Within HSE03, ZrWSn2S8 (C2/m) is found to have a computed band gap of 0.0 eV.
Within HSE06@PBE, Zr2GeSiO8 (I-4) is found to have a computed band gap of 6.2 eV.
MoTa₂ (Fmmm) was studied in PBE, where its computed band gap equals 0.0 eV.
Within PBE0@PBE, a nanosheet of GaInSe₂ (bilayer, 180° twist, Se on top of Se) is found to have a computed band gap of 2.6 eV.
Within r²SCAN, InAlN₂ (Cm) is found to have a computed band gap of 1.5 eV. Experiment gives Al0.5In0.5N (alloy, wurtzite, P63mc) an optical gap of 2.56 eV (film, sputtered on sapphire, degenerate n-type 10^20-10^21 cm-3, Burstein-Moss shifted).
Within SCAN, SnTiSrBaO₆ (P4mm) (superlattice with 1/1 periodicity) is found to have a computed band gap of 2.4 eV.
ZnSiN₂ (P3m1) was studied in HSE06@PBE, where its computed band gap equals 2.2 eV.
HgCd₃SeSTe₂ (P3m1) (superlattice with 1/1 periodicity) was studied in PBEsol0, where its computed band gap equals 0.9 eV.
Within vdW-DF-cx, ZrCl4 (P2/c) is found to have a computed band gap of 3.6 eV.
InZr (Pnma) was studied in PBE, where its computed band gap equals 0.0 eV.
BaNiPdAs2 (P21/m) (1 + 1 superlattice) was studied in revPBE, where its computed band gap equals 0.0 eV.
A nanosheet of Bi₂S₃ (bilayer, 180° twist, S on top of S) was studied in r²SCAN+D3(BJ), where its computed band gap equals 1.3 eV.
Within r²SCAN+D3(BJ), a nanosheet of MgI₂ (bilayer, parallel stacking, I over I) is found to have a computed band gap of 4.2 eV.
A nanosheet of BiSnSbTe₄ (two monolayers stacked with a 180° twist, tellurium above deeper-lying tellurium) was studied in PW91, where its computed band gap equals 0.5 eV.
Within GW (G₀W₀@PBE), SnGeS₂Se₂ (P3m1) (superlattice with 1/1 periodicity) is found to have a computed band gap of 0.7 eV.
Within PBE, Zn₄S₂SeTe (Pm) is found to have a computed band gap of 0.9 eV.
Within r²SCAN, Ni₂SeS (R3m) (superlattice with 1/1 periodicity) is found to have a computed band gap of 0.0 eV.
VScSiGe (P2₁) (superlattice with 2/2 periodicity) was studied in r²SCAN, where its computed band gap equals 0.0 eV.
MoWSe₂S₂ (P6̄m2) (superlattice with 2/2 periodicity) was studied in rev-vdW-DF2, where its computed band gap equals 0.9 eV. As measured, MoWSe2S2 (alloy, P63/mmc) has an optical gap of 1.74 eV (nanostructure, UV-Vis absorbance).
A nanosheet of PtSSe (bilayer, 180° twist, Se on top of Se) was studied in LDA, where its computed band gap equals 0.7 eV.
Within HSE03, a nanosheet of Ge₂SbScSe₅ is found to have a computed band gap of 0.9 eV.
ZnCuO₂ (P3m1) was studied in LDA, where its computed band gap equals 0.0 eV.
A nanosheet of GaInS₂ was studied in HSE06, where its computed band gap equals 3.0 eV.
TiZrBa₂O₆ (P4/mmm) (superlattice with 2/2 periodicity) was studied in HSE06, where its computed band gap equals 3.1 eV. Experimentally, TiZrBa2O6 (alloy, Pm-3m) has a band gap of 3.3 eV (diffuse reflectance).
AuLiMg₂ (Fm3̄m) (superlattice with 1/1 periodicity) was studied in MS2, where its computed band gap equals 0.0 eV.
A nanosheet of MoSeTe (bilayer, 180° twist, Te on top of Mo) was studied in LDA, where its computed band gap equals 0.7 eV.
Within r²SCAN, Ni₂BaAsP (Cmmm) (superlattice with 1/1 periodicity) is found to have a computed band gap of 0.0 eV.
SnSe₂ (I4̄2d) was studied in PBE0, where its computed band gap equals 2.6 eV. When SnSe2 (CdI2 type, P-3m1) is measured, the band gap is 1.03 eV (single crystal, 77 K, indirect, forbidden transitions, phonon energy ignored, optical absorption edge).
Within HSE06, PbBaAsI (Pmm2) is found to have a computed band gap of 0.5 eV.
Sn (P63/mmc) was studied in PBE, where its computed band gap equals 0.0 eV. Experiment gives Sn (α) a band gap of 0.0 eV (300 K, direct).
Within HSE06, a nanosheet of MoSe₂ (bilayer, parallel stacking, Se over Se) is found to have a computed band gap of 2.0 eV.
Within PBE, Li2BrCl (R-3m) (4 + 4 superlattice) is found to have a computed band gap of 5.0 eV.